compound  symmetry  theory  result  experimental value
Pd3Ni5  Pm  PET-OMat-S (machine-learned potential)  G_VRH 54.77 GPa; VRH-averaged elastic modulus E 149.3 GPa; Hill-averaged Poisson ratio 0.363  -
Pd  Fm-3m  PBE  G_VRH 41.51 GPa; VRH-averaged elastic modulus E 115.1 GPa; single-crystal elastic constant C11 198.5 GPa; single-crystal elastic constant C12 153.9 GPa; single-crystal elastic constant C44 62.80 GPa; Hill-averaged Poisson ratio 0.386  shear modulus 44 GPa (ultrasonic pulse-echo overlap), Young's modulus 115 GPa, C11 227.1 GPa (single crystal, 300 K), C12 171 GPa (fcc, single crystal), C44 71.7 GPa (single crystal, 300 K, adiabatic), Poisson's ratio 0.39 (fcc, 298 K, annealed)